Simulation summary

| Compound | Space group | System | experiment | Method | Remark | Result |
|---|---|---|---|---|---|---|
| MgTi3N4 | I4/mmm | - | - | r2SCAN, for the best-conducting or the mean polarisation | above a zero of ε1 at 1.89 eV that is too damped to count | E$_{pl}$ of the lowest plasmon mode (best-conducting or average polarization) 12.05 eV |
| monoclinic Hg$_{4}$Zn$_{3}$Se$_{2}$S$_{5}$ | No. 5 | - | - | r2SCAN | - | K$_{0}$ 63 GPa |
| monoclinic BiSbTe$_{4}$ | No. 8 | - | - | HSE06 | - | calculated direct band gap 0.63 eV |
| La2Pd3Si5 | Ibam | - | - | r2SCAN | - | shear elastic modulus 67 GPa; Young's modulus 171 GPa |
| tetragonal CuMgCdInTe$_{4}$ | No. 82 | - | - | HSE06 | - | calculated bandgap energy 1.58 eV |
| Sn2Se3 | R-3 | (0001) surface | - | r2SCAN | - | surface energy 0.08 J/m^2 |
| tetragonal Fe$_{4}$AlSi$_{3}$ | No. 123 | - | - | r2SCAN | - | K$_{0}$ 260 GPa |
| triclinic Ti$_{2}$PoO$_{6}$ | No. 2 | (0 1 0) surface | - | r2SCAN | - | surface energy 0.75 J/m^2 |
| Ag3CuZn4Ge2Si2Te12 | P1 | - | - | r2SCAN | - | K$_{0}$ 28 GPa |
| monoclinic Y$_{2}$Ta$_{3}$Ge$_{4}$ | No. 14 | - | - | r2SCAN | - | average volume per atom 18.6 Å^3/atom |
| rhombohedral Mg$_{2}$SiO$_{4}$ | No. 148 | - | Mg2SiO4 (olivine, Pnma): formation enthalpy = -2175.7 kJ/mol (298.15 K) | r2SCAN | - | heat of formation -3.05 eV per atom |
| monoclinic Zn$_{2}$HfTiN$_{4}$ | No. 7 | (1 0 1) surface | - | r2SCAN | - | surface energy 1.45 J/m^2 |
| monoclinic As$_{2}$Te$_{3}$ | No. 14 | temperature: 300 | As2Te3 (C2/m): thermal conductivity = 2.5 W/(m K) (298 K) | r2SCAN+rVV10 | - | r2SCAN-BTE phonon thermal conductivity at 300 K, maximised over all directions 1.74 W/(m K); isotope-pure κ$_{ph}$ at T = 300 K, averaged over directions (BTE, r2SCAN) 1.15 W/(m K); four-phonon scattering rate of heat-carrying phonons normalized to their total rate at 300 K (Boltzmann equation, r2SCAN functional) 9.8 %; mean free path above which phonons carry half of the heat at 300 K (Boltzmann transport, r²SCAN) 17.7 nm; lattice contribution to the thermal conductivity along a at 300 K (Boltzmann transport, r2SCAN functional) 1.72 W/(m K); κ$_{ph}$(300 K) parallel to b from the Peierls–Boltzmann equation at the r²SCAN level 0.51 W/(m K) |
| trigonal Cs$_{3}$NaMo$_{2}$O$_{8}$ | No. 164 | - | formation enthalpy = -3000 kJ/mol for Cs3NaMo2O8 (glaserite type, powder, 298.15 K, solution calorimetry in 2 M HNO3) | r2SCAN+rVV10 | - | heat of formation -2.31 eV per atom |
| trigonal Hf$_{3}$TcAl$_{2}$ | No. 164 | - | - | r2SCAN | - | net magnetization 0.00 μB/atom |
| Sn3GeSe4 | Pm | temperature: 900, bands: hse06, carriers: electrons, doping: 19 | - | r2SCAN's bands fitted to HSE06's (with spin-orbit coupling) | - | band gap used in the calculation (HSE06 with spin-orbit coupling) 0.91 eV |
| Ba2MnTiO6 | Fm-3m | - | - | HSE06, on the structure from r2SCAN+U, of the electrons alone, at long wavelengths | - | birefringence 0.000; index of refraction (n) 2.519 |
| triclinic Sr$_{2}$RuPbC$_{24}$H$_{24}$Cl$_{8}$ | No. 2 | - | - | HSE06 | - | calculated fundamental gap including spin–orbit effects 1.51 eV |
| cristobalite-like GeSe2 | I-42d | - | GeSe2 (amorphous): optical gap = 2.1 eV (298 K) | HSE06 | - | calculated bandgap energy 2.37 eV |
| monoclinic BaCaMgWN$_{4}$ | No. 14 | temperature: 300 | - | r2SCAN | - | maximum over directions of the r2SCAN lattice thermal conductivity (LTC) at 300 K 3.78 W/(m K); isotope-pure κ$_{ph}$ at T = 300 K, averaged over directions (BTE, r2SCAN) 2.85 W/(m K); four-phonon scattering rate of heat-carrying phonons normalized to their total rate at 300 K (Boltzmann equation, r2SCAN functional) 12.9 %; mean free path above which phonons carry half of the heat at 300 K (Boltzmann transport, r²SCAN) 20.5 nm; lattice contribution to the thermal conductivity along a at 300 K (Boltzmann transport, r2SCAN functional) 1.82 W/(m K); κ$_{ph}$(300 K) parallel to b from the Peierls–Boltzmann equation at the r²SCAN level 3.78 W/(m K) |
| tetragonal Ti$_{3}$Se | No. 82 | - | - | PBEsol | - | net magnetization 0.00 μB/atom |
| tetragonal TiTaC$_{2}$ | No. 123 | - | - | r2SCAN | - | Fermi velocity (RMS average) 7.57 10⁵ m/s; ω$_{p}$,a 6.30 eV; plasma frequency along the b axis 6.30 eV; c-axis plasma frequency 6.39 eV |
| Hf$_{2}$InC MAX phase | No. 194 | - | - | r2SCAN | - | heat of formation -0.83 eV per atom |
| NaCuO2 | C2/m | temperature: 300, mass of: Na, mass: 62.0 | - | Boltzmann equation in the hybrid HSE06, with Na's mass set to 62 | - | average κ$_{L}$ at 300 K (HSE06 BTE, one element's mass modified) 12.89 W/(m K); maximum directional κ$_{lat}$ at T = 300 K from the phonon BTE with HSE06 force constants and an artificial mass for one element 28.34 W/(m K); smallest eigenvalue of κ$_{lat}$ (HSE06, phonon BTE, T = 300 K, one element's mass altered) 3.65 W/(m K); HSE06 BTE anisotropy factor of κ$_{lat}$ (max/min over directions) at T = 300 K with the mass of one atomic species changed 7.77; mean lattice thermal conductivity κ$_{l}$ at 300 K from HSE06 Boltzmann transport, with all elements monoisotopic and one assigned a different mass 13.01 W/(m K); mean relative phonon linewidth at 300 K (BTE, HSE06, one element's mass changed) 2.58 % |